Simulation summary

Pb4Bi2PN (space group Amm2)
functional: GGA-PBE
V/N: 27.7 A^3/atom

Ta<sub>2</sub>NbC<sub>3</sub> (space group P-6m2), uniaxial strain ε = -2% along [0001]
functional: WC
electronic DOS in a window of about ±0.4 eV centered on the Fermi energy: 0.421 states/eV per atom

CoMn<sub>3</sub>B<sub>2</sub> (space group Fmm2)
functional: GGA-PBE
density: 7.713 g/cm³
average nearest-neighbour interatomic distance: 2.128 Å
a: 4.176 Å
length of lattice vector b: 7.063 Å
length of lattice vector c: 7.164 Å
average distance from the Mn site to its 15 nearest neighbors: 2.472 Å

SmS (space group Fm-3m)
functional: MACE-MPA-0 (machine-learned potential)
V/N: 22.8 A^3/atom
experiment: volume = 23.15 Å³/atom (diffraction)